Computed values

Crystal; Symmetry; System; experiment; Theory; Remark; Result
LaTaSe₄; Cmc2₁; -; -; GGA-PBE; -; atomic volume 26.8 Å3/atom
SnSiGe₂; P4̄m2; -; -; PET-OMAD-S (machine-learned potential); -; bulk modulus B0 60 GPa
AgFe2F7; C2/c; -; -; r²SCAN; -; largest on-site spin moment 4.240 μ_B
LiBa2ReO6; Fm-3m; on the lattice of LiSr2ReO6; -; r²SCAN; -; "mean nearest-neighbor separation 2.067 Å; average of the 12 shortest interatomic distances from the Ba site 2.776 Å"
6H-SiC; P6₃mc; relaxed from P63mc; -; GFN1-xTB (tight binding); -; energy relative to wurtzite -26.67 meV atom⁻¹
Ca₃SiS; P3m1; external pressure of 2 GPa; -; GGA-PBE; -; calculated E_gap 0.77 eV
InGaSSe; Pm; -; -; PBE+D3(BJ); -; ΔEf -0.56 eV/atom
Y2Ni2SiTe; R3m; -; -; PET-OMat-S (machine-learned potential); -; "C44 58.89 GPa; Poisson's ratio (Hill) 0.267; longitudinal sound velocity vl (polycrystalline) 4.884 km/s; S-wave velocity of the polycrystalline material 2.754 km/s; θD from elastic constants 335.6 K"
chalcopyrite CdGeAs₂; -; -; -; optB88-vdW; -; lowest ω_opt(Γ) (< 0 if imaginary) 35.18 cm^-1
WMoS₄; P6̄m2; +1% uniaxial deformation along [11̄00]; unstrained WMoS4 (alloy, P63/mmc): smallest direct gap 1.92 eV (80 K, reflectance); PBE0@PBE; -; calculated direct band gap 2.872 eV
Pd₃As₂Se₂; C2/m; +1.8% shear deformation between [010] and [001]; -; MACE-MPA-0 (machine-learned potential); -; "total energy per atom referenced to zero strain 0.207 meV atom⁻¹; shearing stress 0.187 GPa"
Cu₂InScO₄; P3̄m1; -; -; GGA-PBE; without LO-TO splitting; highest Γ-point phonon frequency 699 cm^-1
ScAlO3; R32; +0.5% uniaxial strain along [0001]; -; GGA-PBEsol; -; calculated E_gap 4.42 eV
MgZnO₂; R3̄m; biaxial ε∥ = +1.6%, (0001) plane; -; GGA-PBEsol; -; lowest ω_opt(Γ) (< 0 if imaginary) 157.6 cm^-1
PtAl₄; C2/m; external pressure of 10 GPa; -; rev-vdW-DF2; -; density of states within about 0.2 eV of the Fermi energy 0.309 states/eV per atom
PbLa2SnO6; R3; -; -; DFT-LDA; -; direction-averaged hole mass mh (harmonic mean) 1.998 mₑ